compound, symmetry, system, measured, functional, remark, result
rhombohedral Ni3C, -, +2% (10-10) biaxial strain, -, GGA-PBEsol, -, "mean density of states in a window of roughly ±0.2 eV centred on EF 0.657 states/eV per atom; E_strain 6.265 meV atom⁻¹; average in-plane normal stress (+ tensile, − compressive) 5.350 GPa"
AuCuSr2O4, P4/mmm, -, -, optB86b-vdW, doubtful: it includes the strain energy of another functional's geometry, E_f -1.8 eV per atom
TiTe2, Fd-3m, -, "TiTe2 (P-3m1): band gap 0 eV (metallic, no gap)", BLYP, -, calculated VBM–CBM gap 0.0 eV
Mg4ZnO5, R3m, -, -, HSE, -, E_f -2.4 eV per atom